Computed values

compound, space group, system, theory, remark, result, experimental value
Sn4S6SeTe, P3m1, "v_S[0] defect (site 5 of 6), 36-atom host supercell", optB88-vdW, -, mean density of states in a window of roughly ±0.4 eV centred on EF 0.162 states/eV per atom, -
RbSeS2, P1, -, DFT (PBEsol), -, Debye temperature from elastic constants 155.0 K, -
AuSn2, C2/c, "(001) surface, 6.4 Å film", r2SCAN+SOC, doubtful, mean density of states in a window of roughly ±0.2 eV centred on EF 0.534 states/eV per atom, -
Cd3SSeTe, P63mc, "O substituting for S, 1 in 6", HSE06 hybrid DFT, doubtful, theoretical maximum gap around the Fermi energy 0.576 eV, -
Ca2Ta2O7, C2/m, "Hf_Ta defect, 1-in-6 replacement", r2SCANh, -, theoretical maximum gap around the Fermi energy 4.982 eV; theoretical energy gap between occupied and unoccupied states 1.051 eV; net spin magnetisation per cell 1 μ_B; largest local spin magnetic moment μ_spin 0.463 μ_B, -
YCoGe2, Cmcm, "(100) face, 10.2-Å-thick slab", SG4, -, mean density of states in a window of roughly ±0.2 eV centred on EF 0.796 states/eV per atom, -
V12MoWMn2, I4/mmm, -, DFT (PBEsol), -, mean density of states in a window of roughly ±0.4 eV centred on EF 1.186 states/eV per atom; polycrystalline shear modulus in the Voigt-Reuss-Hill approximation 45.41 GPa; E_Hill 127.6 GPa; frequency of the highest optical mode at Γ in the computed cell 317.0 1/cm; alloy formation enthalpy from the P4/mmm parent compounds V6MoMn and V6WMn -0.250 meV atom⁻¹; VRH Poisson's ratio 0.405, -
MgZr3Pt2PdAl2, Cm, -, r2SCAN meta-GGA, -, mean density of states in a window of roughly ±0.4 eV centred on EF 0.523 states/eV per atom, -
In2HfSiO7, Cm, "Ge_In defect, 1-in-6 replacement", vdW-DF3-opt2, doubtful: it includes the strain energy of another functional's geometry, ΔE_sub 1.45 eV, -
KGeTe3, P-1, "(001) face, 6.5-Å-thick slab", r2SCAN meta-GGA, -, theoretical minimum vertical band gap 0.476 eV, -
InSb-I, -, "Sr_In defect, 1-in-16 replacement", vdW-DF, doubtful, net spin magnetisation per cell 0.000 μ_B; largest local spin magnetic moment μ_spin 0.000 μ_B, -
HfTi7S8, P-6m2, -, r2SCAN meta-GGA, -, mean density of states in a window of roughly ±0.4 eV centred on EF 0.244 states/eV per atom; alloy formation enthalpy from the P-6m2 parent compounds TiS and HfS 4.197 meV atom⁻¹, -
CaPd2Au4, I4/mmm, -, HSE06 hybrid DFT, -, average volume per atom 18.7 Å^3/atom, -
Ti3CuZn2, P4/mmm, "H_i[0] defect, 24-atom host supercell", HISS, -, mean density of states in a window of roughly ±0.4 eV centred on EF 0.663 states/eV per atom, -
NiAs-type BaO, P63/mmc, "(10-10) face, 13.0-Å-thick slab", HISS, -, E_vac − E_CBM 0.57 eV, "BaO (Fm-3m): electron affinity 0.57 eV (powder, quoted from Tsou and Hensley)"
Pd4Te, P-421c, "(001) face, 8.6-Å-thick slab", r2SCAN+SOC, -, electron work function 4.69 eV, -
Zr2Ru3NiSiGe2, Pm, -, PET-OMat-S (machine-learned potential), doubtful: the cell and its end members may not have kept one structure, alloy formation enthalpy from the Amm2 parent compounds Zr2Ru3NiSi3 and Zr2Ru3NiGe3 6.649 meV atom⁻¹, -
Hf5S2Se6Te2, P3m1, -, rVV10, -, mean density of states in a window of roughly ±0.4 eV centred on EF 0.222 states/eV per atom, -
Y3Sc2Sb3, P63/mcm, -, DFT (PBEsol), -, single-crystal elastic constant C33 148.2 GPa; single-crystal elastic constant C44 41.51 GPa; VRH Poisson's ratio 0.250, -
Hf5Pd3, P4/mmm, "Ni substituting for Pd (site 1 of 2), 1 in 12", HLE17, -, mean density of states in a window of roughly ±0.4 eV centred on EF 0.871 states/eV per atom, -
Ag2Cr2SiS6, C2/m, -, WC, not the ground state; doubtful: the gap is so narrow that the bands may be inverted, reciprocal of the direction-averaged inverse hole effective mass 1.563 mₑ, -
Y2CuAl3, P3m1, "Zn_Cu defect, 1-in-4 replacement", DFT (PBEsol), -, ΔE_sub -0.40 eV, -
Ba2PoMnO6, Fm-3m, "(110) surface, 5.8 Å film", r2SCAN meta-GGA, not the ground state, largest local spin magnetic moment μ_spin 2.393 μ_B, -
CaPt3P, Pm, "v_Ca[0] defect, 30-atom host supercell", rev-vdW-DF2, -, mean density of states in a window of roughly ±0.4 eV centred on EF 0.406 states/eV per atom, -
TlGeSbBr6, P312, "H_i[0] defect, 27-atom host supercell", DFT (PBEsol), -, maximum atomic displacement in the host lattice 0.070 Å, -
MgTl2SiTe4, I-42m, -, PET-OMAD-S (machine-learned potential), without LO-TO splitting, top zone-centre optical mode 329 1/cm, -
CaHgSn, P63mc, "(10-10) face, 4.2-Å-thick slab", BEEF-vdW, doubtful: it includes the strain energy of another functional's geometry, E_surf 0.69 J/m², -
Cd3Zn2Se4Te, R3m, "v_Zn[0] defect (next to 3 Se and 1 Te), 40-atom supercell, referenced to the pure elements", vdW-DF2, doubtful: it includes the strain energy of another functional's geometry, ΔEf 1.58 eV, -
Ag2V3S6Te, P-62m, "Zn substituting for Ag, 1 in 6", r2SCAN+SOC, -, mean density of states in a window of roughly ±0.4 eV centred on EF 0.358 states/eV per atom, -
SrCa5Se6, P-62m, -, DFT-LDA, doubtful: it includes the strain energy of another functional's geometry, heat of formation -2.06 eV/atom, -
La8Ir3RhAu3, R-3m, "v_Ir[0] defect, 30-atom host supercell", MS0, -, mean density of states in a window of roughly ±0.4 eV centred on EF 0.674 states/eV per atom, -
CrRh2, Cmcm, -, HSE06 hybrid DFT, -, theoretical electronic band gap 0.00 eV, -